crystal  symmetry  case  functional  remark  result  experimental value
(001) TiCoSi surface  Pnma  slab thickness = 10.3 Å  DFT-PBE  -  nearest-neighbor distance averaged over all atoms 2.369 Å; film thickness (nucleus to nucleus) 9.035 Å; shortest interatomic distance 2.248 Å  -
(100) NiCu₅ surface  C2/m  slab thickness = 4.1 Å  DFT-PBEsol  -  DOS within ~0.2 eV of EF 0.435 states/eV per atom  -
perovskite NaMgF₃  Pnma  -  DFT-r2SCAN  -  cell parameter a 5.483 Å; lattice parameter b 7.622 Å; length of lattice vector c 5.319 Å; mass per unit volume 3.116 g/cc; nearest-neighbor distance averaged over all atoms 2.039 Å; shortest interatomic distance 1.979 Å  a = 5.483, b = 7.647, c = 5.342 Å (175 K, diffraction, on the paper's own axes), density 3.03 g/cm³ (neighborite)
(001) ZrTiO₄ surface  P2₁  slab thickness = 15.4 Å  SevenNet-0 (machine-learned potential)  -  surface energy σ 1.97 J/m2  -
scheelite-type HfGeO₄  -  V_Hf⁰ center, 24-site supercell, all Δμ = 0 relative to the elemental phases  DFT (LDA)  doubtful: it includes the strain energy of another functional's geometry  energy of formation 16.41 eV  -
SbSI  Pnma  -  PBE+D3(BJ)  -  cell parameter a 8.426 Å; lattice parameter b 4.057 Å; length of lattice vector c 10.12 Å  a = 8.533, b = 4.104, c = 10.142 Å (powder, 300 K, synchrotron XRD, on the paper's own axes)
orthorhombic GeS  Pnma  sheet, 2 layers  rev-vdW-DF2  -  cleaving energy 0.54 J/m2  -
Ge3N4  P31c  -  B3LYP  -  calculated bandgap 4.45 eV  -